crystal & space group & system & theory & remark & computed band gap [eV] & lab value \\
\hline
LiZnN & F-43m & on the r2SCAN structure & an optimally tuned hybrid with spin-orbit coupling & - & 2.0 & band gap 1.91 eV (at an unstated temperature) \\
BaCuSF & P4/nmm & - & r²SCAN+D4 & - & 1.9 & band gap 3.2 eV (optical measurement) \\
tetragonal TlSe & - & - & HSEsol & - & 0.5 & band gap 0.75 eV (tetragonal) \\
wurtz-stannite AgCd$_{2}$GaS$_{4}$ & - & on the r2SCAN structure & PBE0 & - & 2.9 & optical gap 2.15 eV (orthorhombic, 300 K) \\
Cd2Re2O7 & Fd-3m & - & HSEsol & - & 0.0 & band gap 0 eV (pyrochlore, a metal, no gap) \\
neighborite (NaMgF$_{3}$) & - & - & RPBE & - & 6.7 & - \\
Li2In2SiS6 & Cc & - & AM05 & - & 2.2 & band gap 3.61 eV (powder) \\
Pd(IO3)2 & Pbca & on the r2SCAN+rVV10 structure & LC-ωPBE & - & 8.5 & - \\
RbPSe$_{6}$ & Pca2$_{1}$ & - & HSEsol & - & 2.8 & - \\
uraninite (UO$_{2}$) & - & - & HSE06, corrected for spin-orbit coupling & - & 2.3 & band gap 2.0 eV (fluorite) \\
hexagonal Ce$_{2}$O$_{3}$ & - & - & RPBE & - & 0.0 & band gap 2.4 eV \\
wolframite-type MnMoO4 & P2/c & - & r²SCAN0 & - & 3.9 & - \\
defect chalcopyrite CdIn$_{2}$Te$_{4}$ & I$\bar{4}$ & on the r2SCAN+rVV10 structure & PBE0 & - & 2.3 & band gap 1.26 eV \\
mullite-type PbAlO(BO$_{3}$) & - & - & PBE+D3 & - & 2.9 & - \\
orthorhombic PdS$_{2}$ & - & on the r2SCAN+rVV10 structure & HSE06 with spin-orbit coupling & - & 0.9 & band gap 0.8 eV (powder, upper end of quoted experimental range 0.7-0.8 eV) \\
Sr$_{2}$CaWO$_{6}$ (strontium calcium tungsten oxide) & P2$_{1}$/c & - & DFT-PBEsol & - & 3.2 & band gap 3.6 eV (powder, diffuse reflectance) \\
wurtzite AlN & - & on the r2SCAN structure & G0W0 from r²SCAN & - & 6.4 & band gap 6.0 eV (direct) \\
SrB$_{4}$O$_{7}$ & Pmn2$_{1}$ & - & B3LYP & - & 9.4 & optical gap 10.33 eV (orthorhombic Pmn21, optical absorption edge) \\
CdSb (cadmium antimonide) & Pbca & - & DFT-PBEsol & - & 0.0 & band gap 0.45 eV (300 K, quoted from Ermanis and Miller) \\
zinc blende BeSe & F$\bar{4}$3m & on the r2SCAN structure & G0W0 from r²SCAN & - & 4.2 & band gap 4.3 eV (adamantine, 300 K) \\
orthorhombic SiP & - & - & HSEsol & - & 1.9 & band gap 1.71 eV \\
SrMn2As2 & P-3m1 & - & AM05 & - & 0.0 & - \\
HgCl$_{2}$ (mercury chloride) & Pnma & on the r2SCAN+rVV10 structure & DD-r²SCANH with spin-orbit coupling & - & 5.3 & band gap 4.4 eV \\
Hg$_{3}$AsS$_{4}$Br & P6$_{3}$mc & on the r2SCAN structure & G0W0 from PBE & - & 2.5 & band gap 2.43 eV (optical absorption) \\
InSb$_{2}$Se$_{4}$Br & C2/m & on the r2SCAN+rVV10 structure & QSGW & - & 1.9 & band gap 1.35 eV (UV-vis diffuse reflectance) \\
BGO (Bi$_{4}$Ge$_{3}$O$_{12}$) & - & on the r2SCAN structure & GLLB-SC & - & 5.9 & band gap 4.1 eV (eulytite, 298 K, approximate value) \\
ErBiW$_{2}$O$_{9}$ (erbium bismuth tungsten oxide) & Pnma & on the r2SCAN structure & B3LYP & 4f levels left out & 4.6 & - \\
Cu$_{12}$Sb$_{4}$S$_{13}$ tetrahedrite & - & - & DFT (LDA) & - & 0.0 & - \\
LiSrBO$_{3}$ & P2$_{1}$/c & on the r2SCAN structure & r²SCANh & - & 6.0 & LiSrBO3 (P21/c): optical gap 5.81 eV (powder, sol-gel phosphor host, Gd-doped samples studied, diffuse reflectance) \\
tetragonal TlInTe$_{2}$ & - & - & HSE06+D3 & - & 0.6 & band gap 0.86 eV (indirect) \\
CdSiP$_{2}$ chalcopyrite & - & on the r2SCAN structure & DD-r²SCANH with spin-orbit coupling & - & 2.1 & band gap 2.2 eV (chalcopyrite, 0 K) \\
rock salt RbBr & - & on the r2SCAN+rVV10 structure & r²SCANh & - & 5.6 & band gap 7.4 eV (rocksalt) \\